DFT results

Calculations on the (11-20) surface of AgInS2 (R-3m) (7.6 Å film) with DFT (LDA) yield an ionization energy of 6.62 eV. With TPSS, we obtain for a free-standing 2D crystal of indium(II) selenide (R3m, #160) (2L) an ionization energy of 5.70 eV. With DFT-PBEsol, we obtain for the (001) face of magnesium zinc oxide (Mg₂ZnO₃) (Immm, #71) (film 18.1 angstroms in thickness) an ionization energy of 4.43 eV. Calculations on a (110)-oriented chalcopyrite zinc silicon diarsenide surface (film 7.9 angstroms in thickness) with DFT-PBEsol yield an ionization energy of 5.11 eV. With DFT (LDA), we obtain for the (112̄0) face of magnesium beryllium oxide (MgBeO₂) (P3m1, #156) (film 10.5 angstroms in thickness) an ionization energy of 5.57 eV. Calculations on the (112̄0) face of cadmium zinc sulfide (CdZnS₂) (P3m1, #156) (film 3.9 angstroms in thickness) with DFT-PBEsol yield an ionization energy of 6.25 eV. Calculations on a (112̄0)-oriented aluminium nitride surface (film 4.7 angstroms in thickness) with DFT-PBE yield an ionization energy of 5.36 eV. When AlN (P63mc) is measured, the ionisation energy is 9.5 eV (air-exposed epitaxial film, unchanged after sputter and anneal, synchrotron ARUPS). With DFT-r2SCAN, we obtain for a (112̄0)-oriented wurtzite magnesium telluride surface (P6₃mc, #186) (film 6.8 angstroms in thickness) an ionization energy of 6.04 eV. Calculations on a sheet of Sb4Te5S with PBE0@PBE yield an ionization energy of 5.60 eV. Calculations on the (110) surface of zinc-blende InP (F-43m) (4.2 Å film) with DFT-r2SCAN yield an ionization energy of 5.63 eV. Experiment gives it an ionisation energy of 5.68 eV (single crystal, (110) face, photoelectric threshold). Calculations on the (010) surface of RbAgHfTe3 (P21/m) (4.2 Å film) with DFT-PBE yield an ionization energy of 5.18 eV. Calculations on a (001)-oriented bronze-phase titanium(IV) oxide surface (film 6.3 angstroms in thickness) with DFT-PBEsol yield an ionization energy of 6.93 eV. Experimentally, TiO2 (P42/mnm) has an ionisation energy of 7.57 eV (single crystal, (001) face, UPS work function plus XPS valence-band edge). With DFT (LDA), we obtain for a free-standing 2D crystal of ScGe₂SbSe₅ (P3m1, #156) (1 ML) (remark: doubtful) an ionization energy of 5.17 eV. With DFT-r2SCAN, we obtain for the (010) surface of Ga3AlP2As2 (Cm) (9.8 Å film) an ionization energy of 5.49 eV. With DFT-r2SCAN, we obtain for a (110)-oriented BSbO₄ surface (I4₁/amd, #141) (film 6.7 angstroms in thickness) an ionization energy of 8.45 eV. With DFT-r2SCAN, we obtain for a (100)-oriented SiGe surface (Iba2, #45) (d_slab = 6.8 Å, hydrogen termination) an ionization energy of 4.38 eV. Calculations on S substituting for N in a sheet of BN (1 in 16) with DFT-r2SCAN (remark: doubtful) yield an ionization energy of 2.98 eV. Calculations on a (100)-oriented t-hafnium(IV) oxide surface (film 9.0 angstroms in thickness) with PW91 yield an ionization energy of 4.98 eV. With rev-vdW-DF2, we obtain for a free-standing 2D crystal of Ge₃SSeTe (remark: doubtful) an ionization energy of 5.85 eV. Calculations on a free-standing 2D crystal of WSeTe (P6₃mc, #186) (4L) with DFT-r2SCAN (remark: doubtful) yield an ionization energy of 5.51 eV. With DFT-PBEsol, we obtain for a (010)-oriented Zn₂SSe surface (Cm, #8) (film 5.8 angstroms in thickness) an ionization energy of 5.82 eV. With DFT-PBE, we obtain for a (112̄0)-oriented carborundum surface (P6̄m2, #187) (film 9.3 angstroms in thickness) an ionization energy of 5.02 eV. In the lab, SiC (phase not stated) shows an ionisation energy of 6.46 eV (p-type; sum of electron affinity and band gap). Calculations on the (100) face of sodium aluminum silicide (NaAlSi) (P4/nmm, #129) (film 8.1 angstroms in thickness) with AM05 yield an ionization energy of 3.04 eV. With DFT-PBEsol, we obtain for the (112̄0) face of potassium magnesium arsenide (KMgAs) (P6₃mc, #186) (film 8.9 angstroms in thickness) an ionization energy of 2.68 eV.